[r2SCAN] FeRuCo16 [C2/m, monoclinic]: E_form = 0.0 eV/atom
[r2SCAN] Zr2VRh3 [Immm]: E_form = -0.7 eV/atom
[HSE06+D3(BJ)] Cu2ZrO3 [P21/m]: calculated band gap = 2.7 eV
[PBEsol] Si3NbO8 [Cmmm]: calculated band gap = 0.0 eV
[HSEsol] RbCrSe2 [R-3m, rhombohedral], spin-parallel state: calculated band gap = 1.7 eV
[PBEsol] MnFe2PtNi2 [P4mm, tetragonal], ε_biax = +1% in the (001) plane (remark: doubtful): total magnetic moment per atom = 0.0 μB per atom
[AM05] W3Pd2 [I4/mmm, tetragonal]: DOS within ~0.2 eV of EF = 0.754 states/eV per atom
[r2SCAN+rVV10] FeRh2Ga [P4/mmm, tetragonal]: calculated band gap = 0.0 eV
[r2SCAN] NbRu3 [I4/mmm, tetragonal], lattice fixed to that of NbAl3: reflectance at 589 nm = 71.52 %, index of refraction at 589 nm = 3.358, imaginary refractive index (589 nm) = 5.307, index of refraction at 193 nm = 0.769, imaginary refractive index (193 nm) = 2.564
[PBEsol] Ti3CrGe4 [R-3m, rhombohedral]: calculated density = 6.406 g/cm^3, mean NN distance = 2.550 Å, lattice constant a = 3.961 Å, length of lattice vector c = 27.82 Å, average distance from the Ge site to its 6 nearest neighbors = 2.566 Å
[r2SCAN+D3(BJ)] ordered CdS0.25Te0.75 [P-43m, cubic]: calculated minimum direct band gap = 1.070 eV
[PBEsol] Ca6Mg2CN [P4/mmm, tetragonal], under 1 GPa pressure: mean atomic volume = 25 A^3/atom
[PBEsol+DMFT] Mg2In3MnS8 [R-3m], at 1.5 GPa: calculated band gap = 0.0 eV
[PET-OMAD-S (machine-learned potential)] SrRu2S6 [P-31m, trigonal]: mean atomic volume = 19 A^3/atom
[r2SCAN+D3(BJ)] ordered FeS0.5Te0.125Se0.375 [I4mm, tetragonal], +3.6% strain along the [100] axis, no transverse cell relaxation: mean NN distance = 2.186 Å, smallest first-neighbour distance of iron = 2.127 Å, distance from iron to the furthest atom in its first coordination sphere = 2.644 Å
[MACE-MPA-0 (machine-learned potential)] Ca2Sc2O5 [C2/m, monoclinic]: E_form = -3.4 eV/atom
[PBEsol] tellurium trioxide (TeO3) [P6322, hexagonal]: mean atomic volume = 11 A^3/atom [expt.: TeO3 (R-3c): volume 11.27 Å³/atom (diffraction)]
[PET-OMat-S (machine-learned potential)] Na2PdS2 [Cmc21]: lowest optical-branch frequency at the BZ center (negative for an imaginary mode) = 31.71 1/cm
[rVV10] C22H15Cl2O6P [P1, triclinic]: lattice constant a = 7.851 Å, b-axis length = 8.221 Å, length of lattice vector c = 9.448 Å, calculated density = 1.545 g/cm^3, mean NN distance = 1.202 Å [expt.: a = 7.971, b = 8.391, c = 9.517 Å (293 K, on the paper's own axes)]
[MACE-MPA-0 (machine-learned potential)] K3CeAs2S8 [P21/c, monoclinic]: shear modulus (VRH average) = 5.48 GPa, Hill Young's modulus EH = 14.24 GPa, VRH Poisson's ratio = 0.300, polycrystalline P-wave velocity = 2.686 km s⁻¹, S-wave velocity of the polycrystalline material = 1.435 km s⁻¹, θD from the mean sound velocity = 154.3 K
[HSE06] NaBaZnBi [F-43m, cubic]: mean atomic volume = 33 A^3/atom
[PET-OMat-S (machine-learned potential)] Nb6Mg3Ag [Amm2]: mean atomic volume = 19 A^3/atom
[PET-OMat-S (machine-learned potential)] Mg6S3SeTe2 [Cm]: E_form = -1.2 eV/atom
[DD-r2SCANH+SOC] BeZnSeTe [Pmm2, orthorhombic], ε_biax = -3% in the (010) plane: calculated band gap = 2.2 eV